SnHgAg<sub>2</sub>Se<sub>2</sub>S<sub>2</sub> [C2]
functional: r²SCANh
volume: 26 Å³/atom

Sn<sub>2</sub>ZnLa<sub>3</sub> [Pnma]
functional: r²SCAN+rVV10
volume: 30 Å³/atom

In<sub>9</sub>Ag<sub>2</sub>Rb [I4<sub>1</sub>/amd]
functional: r²SCAN
volume: 26 Å³/atom

Sr<sub>6</sub>ScGaB<sub>6</sub>O<sub>18</sub> [R-3]
functional: r²SCAN
volume: 12 Å³/atom

PdAs<sub>3</sub> [Im-3]
functional: r²SCAN
volume: 21 Å³/atom

CuAu-I ordered InGaAs2 [P-4m2]
functional: B3LYP
volume: 27 Å³/atom

Ga<sub>2</sub>MgGeN<sub>4</sub> [I-4]
functional: r²SCAN
volume: 12 Å³/atom

TlAg<sub>2</sub>La<sub>3</sub> [P-3m1]
functional: r²SCAN
volume: 29 Å³/atom

SnCaBa [Pnma]
functional: r²SCAN
volume: 38 Å³/atom

Y<sub>2</sub>BaSe<sub>4</sub> [Pnma]
functional: r²SCAN+rVV10
volume: 29 Å³/atom

Sc<sub>5</sub>AsTe<sub>5</sub> [C2/m]
functional: r²SCAN+rVV10
volume: 26 Å³/atom

B2 InY
functional: r²SCAN
volume: 26 Å³/atom
observed: volume 27.65 Å³/atom (diffraction)